DFT results

Task: estimate the r2SCAN result for Ga4B6O15 [R3, No. 146].
Answer: formation energy per atom -2.35 eV per atom

Q: What does DD-r2SCANH with spin-orbit coupling give for sulvanite-type copper tantalum sulfide?
A: The calculated energy gap is 3.23 eV.
In the lab, it shows an optical gap of 2.7 eV (at an unstated temperature, by optical absorption).

Task: estimate the PBE+U linear response, Monte Carlo result for Rb3CrI5Cl [Amm2] (transition: Néel).
Answer: AFM transition temperature T_N from linear-response J_ij 64 K

Q: What does r2SCAN+rVV10 give for KNaPd2S4 [P21/m, No. 11]?
A: The formation energy per atom is -0.76 eV per atom.